| Compound | Space group | System | experiment | Theory | Remark | Result |
|---|---|---|---|---|---|---|
| Mg₂HgMnTe₄ | No. 156 | - | - | HSE06 | not the ground state | E_form -0.76 eV atom⁻¹ |
| CuAg₃Zn₂Si₂S₈ | No. 1 | -2% uniaxial strain along [010] | - | r²SCAN | - | lattice parameter a 6.399 Å; lattice parameter b 6.706 Å; c 7.411 Å; calculated density 4.338 g/cc; average nearest-neighbor distance 2.232 Å; min. S–1NN distance 2.108 Å |
| Ba4Pt | Pm-3m | +1.5% biaxial strain in the (001) plane | - | HISS | - | calculated energy gap 0.00 eV |
| Ca₂IrO₄ | No. 139 | - | - | LAK | - | E_form -2.17 eV atom⁻¹ |
| FePd₆Cu | No. 123 | - | - | HSE06 | - | calculated energy gap 0.00 eV |
| Ag₂RuBr₆ | No. 148 | - | - | rev-vdW-DF2 | - | largest local spin magnetic moment μ_spin 0.973 μB |
| Ge2ZnO3 | P21/m | on the lattice of Sn2ZnO3 | - | HSE06 | - | calculated minimum direct band gap 2.573 eV; harmonic average of the effective mass of holes over crystal directions 2.829 mₑ |
| LiHfPd2 | Fm-3m | - | - | r2SCAN-L | - | volume per atom 16.1 A^3/atom |
| Ba₂Sr₂TiGeS₈ | No. 6 | - | - | ωB97X | - | calculated minimum direct band gap 7.982 eV |
| ordered Hf₀.₅Zr₁.₅MoSi₂ | No. 38 | -2% biaxial strain in the (001) plane | - | HSE12 | - | volume per atom 16.3 A^3/atom |
| Fe₂Ir₄Au₃ | No. 12 | - | - | r²SCAN | - | magnetic moment 0.93 Bohr magnetons per atom |
| MnFe2Ni5 | Cmmm | - | - | PBEsol | - | lattice parameter a 4.964 Å; lattice parameter b 6.989 Å; c 4.980 Å; calculated density 8.845 g/cc; average nearest-neighbor distance 2.470 Å |
| BaBPO₅ | No. 154 | - | volume = 12.75 Å³/atom (diffraction) | mBEEF | - | volume per atom 13.0 A^3/atom |
| PbZrO3 | R-3 | +1.5% uniaxial strain along [0001], other dimensions held | - | PBEsol | doubtful: it relaxed to a cell whose proportions differ from the given one's by over 8% | harmonic average of the effective mass of holes over crystal directions 0.978 mₑ; strain energy -0.056 meV atom⁻¹; axial stress under uniaxial loading (tensile positive) 0.252 GPa |
| Sb₇AlN₄P₄ | No. 156 | on the lattice of In7AlN4P4 | - | HSE06 | - | calculated energy gap 0.00 eV |
| Hf₄TiNbN₆ | No. 156 | - | - | PET-OMat-S (machine-learned potential) | - | lowest zone-center optical phonon frequency (negative if imaginary) 70.13 1/cm |